PBEsol gives VWC (space group Pmn2₁, No. 31) (-1.6% uniaxial strain along [100]) a calculated bandgap of 0.00 eV.
WC predicts that Al₄P₂AsSb (space group Pmm2, No. 25) (+1.5% uniaxial strain along [100], other dimensions held) has a calculated bandgap of 0.61 eV.
GFN1-xTB (tight binding) gives HfSi₅N₈ (space group I-4, No. 82) a calculated bandgap of 2.04 eV.
PBEsol predicts that Mg₃Hg₃S₅Se (space group P3m1, No. 156) has a calculated bandgap of 0.00 eV.
PBEsol gives HfZrTi2Si8 (space group C222) (+2.4% shear strain between [100] and [001]) a calculated bandgap of 0.00 eV.
WC predicts that Ge2C (space group P3m1) (at 2 GPa) has a calculated bandgap of 0.00 eV.
PBEsol gives TiMoCo₂Si₂ (space group Pmc2₁, No. 26) a calculated bandgap of 0.00 eV.
PBE gives RuW₇ (space group Im-3m, No. 229) (+1.6% uniaxial strain along [111]) a calculated bandgap of 0.00 eV.
PBE predicts that Mo₄GaSe₄S₄ (space group Cm, No. 8) (remark: doubtful: so small a gap may close between the k-points) has a calculated bandgap of 0.04 eV.
In the lab, unstrained MnAu (phase not stated) shows a band gap of 0 eV (metallic, no gap). r2SCAN predicts that MnAu (space group Pm-3m, No. 221) (on the lattice of MnZn) has a calculated bandgap of 0.00 eV.
In experiments on unstrained BaZrO3 (cubic perovskite, Pm-3m), the band gap is 4.74 eV (UV-visible transmittance). PBEsol predicts that cubic BZO (-1% biaxial strain in the (110) plane) has a calculated bandgap of 3.07 eV.
HSE06 gives HgBe₂STe₂ (space group P3m1, No. 156) a calculated bandgap of 0.53 eV.
In experiments on SrHfO3 (cubic perovskite, Pm-3m) at ambient pressure, the band gap is 6.1 eV. HSE06 gives cubic strontium hafnate (space group Pm-3m, No. 221) (at 4.5 GPa) a calculated bandgap of 5.41 eV.
HSE06 predicts that GeSi₅N₈ (space group I-4, No. 82) has a calculated bandgap of 5.13 eV.
PBEsol predicts that HgZn₃Se₄ (space group Cm, No. 8) (on the lattice of HgZn3S4) (remark: doubtful: the cells may differ in a second way, such as a distortion that only some of them made, so their differences needn't come from the stated change) has a calculated bandgap of 0.97 eV.
RPBE predicts that Ti₃VSi₈ (space group Amm2, No. 38) (-2.4% biaxial strain in the (001) plane) has a calculated bandgap of 0.00 eV.
Experimentally, RuS2 (Pa-3) has a band gap of 1.38 eV. GW (G0W0 from PBE) gives pyrite-type RuS2 (space group Pa-3) a calculated bandgap of 0.51 eV.
GW (G0W0 from PBE) predicts that Sn₂GeSiO₈ (space group Pm, No. 6) (+0.5% biaxial strain in the (001) plane) has a calculated bandgap of 2.73 eV.
As measured, Ga0.75Al0.25As (alloy, F-43m) has a band gap of 1.81 eV (film, 300 K, direct, reflectivity). PBE+D3(BJ) predicts that Ga3AlAs4 (space group Pm) has a calculated bandgap of 0.59 eV.
LDA gives Li₂TaNbO₆ (space group Amm2, No. 38) a calculated bandgap of 3.34 eV.
In the lab, unstrained MgTe (F-43m) shows a band gap of 3.67 eV (2 K). GW (G0W0 from PBE) predicts that NiAs-type magnesium telluride (space group P6₃/mmc, No. 194) (+1% biaxial strain in the (10-10) plane) has a calculated bandgap of 1.62 eV.
In the lab, unstrained HfS2 (1T octahedral layered, P-3m1) shows a band gap of 1.96 eV. PBE0 gives 1T-hafnium disulphide (+3% biaxial strain in the (0001) plane, other dimensions held) a calculated bandgap of 2.72 eV.
PBE+D3 gives AlIn₂GaO₆ (space group R3, No. 146) a calculated bandgap of 2.17 eV.
Measurements on unstrained BN (hexagonal, P63/mmc) find a band gap of 6.4 eV (approximate). revPBE+D3 gives wurtzite boron nitride (+2.4% biaxial strain in the (0001) plane, other dimensions held) a calculated bandgap of 5.56 eV.